Simulation summary

Within r2SCAN+rVV10, NaMnCl<sub>4</sub> (No. 15) is found to have a heat of formation of -1.65 eV atom⁻¹.

Ti3AuN (#221) was studied in PBEsol, where its heat of formation equals -1.13 eV atom⁻¹.

P<sub>4</sub>O<sub>7</sub>S (No. 2) was studied in r2SCAN+rVV10, where its heat of formation equals -1.72 eV atom⁻¹.

Within r2SCAN, Ni<sub>4</sub>SiB (No. 62) is found to have a heat of formation of -0.39 eV atom⁻¹.

Zn<sub>3</sub>Ga (No. 221) was studied in r2SCAN, where its heat of formation equals 0.07 eV atom⁻¹.

BaMn<sub>2</sub>P<sub>2</sub> (No. 139) was studied in r2SCAN, where its heat of formation equals -1.05 eV atom⁻¹.

InSbSe (No. 166) was studied in optB86b-vdW, where its heat of formation equals -0.11 eV atom⁻¹.

LaGaSe<sub>2</sub> (No. 6) was studied in r2SCAN+rVV10, where its heat of formation equals -1.61 eV atom⁻¹.

NdNi6Ge4 (#187) was studied in LDA, where its heat of formation equals -0.54 eV atom⁻¹.

Within r2SCAN, Ti6O (P-31c) (no spin) is found to have a heat of formation of -0.89 eV atom⁻¹.

ordered V<sub>3</sub>Sn<sub>0.75</sub>Si<sub>0.25</sub> (No. 47) was studied in r2SCAN, where its heat of formation equals -0.20 eV atom⁻¹.

Within r2SCAN, TiW3 (Fm-3m) is found to have a heat of formation of -0.04 eV atom⁻¹.

Li<sub>7</sub>W<sub>5</sub>O<sub>16</sub> (No. 2) was studied in r2SCAN+U, where its heat of formation equals -2.19 eV atom⁻¹.

Within r2SCAN, Bi2WO6 (Aea2) is found to have a heat of formation of -1.84 eV atom⁻¹. In experiments on Bi2WO6 (Pca21), the formation enthalpy is -1441 kJ/mol (oxide-melt solution calorimetry).

Within HSE06, Ba<sub>2</sub>BeP<sub>2</sub> (No. 72) is found to have a heat of formation of -1.02 eV atom⁻¹.

Within r2SCAN+U+rVV10, trirutile nickel tantalate is found to have a heat of formation of -2.77 eV atom⁻¹.

Ag<sub>5</sub>Se<sub>3</sub> (No. 12) was studied in r2SCAN, where its heat of formation equals -0.08 eV atom⁻¹.

Within r2SCAN, SrLu<sub>2</sub>Se<sub>4</sub> (No. 62) is found to have a heat of formation of -2.20 eV atom⁻¹.

(NH<sub>4</sub>)<sub>2</sub>NaGaF<sub>6</sub> (No. 225) was studied in r2SCAN+rVV10, where its heat of formation equals -1.67 eV atom⁻¹.

Y<sub>2</sub>HfO<sub>5</sub> (No. 63) was studied in HSE06, where its heat of formation equals -3.69 eV atom⁻¹.

TlAu<sub>31</sub>S<sub>16</sub> (No. 166) was studied in B3LYP, where its heat of formation equals -0.28 eV atom⁻¹.

Within r2SCAN, Hf7NbO16 (P1) is found to have a heat of formation of -3.63 eV atom⁻¹.

Within HSE06, weberite-type Sm<sub>3</sub>TaO<sub>7</sub> (No. 63) is found to have a heat of formation of -3.48 eV atom⁻¹.

Within r2SCAN, PbFCl-type zirconium oxysulfide is found to have a heat of formation of -2.77 eV atom⁻¹.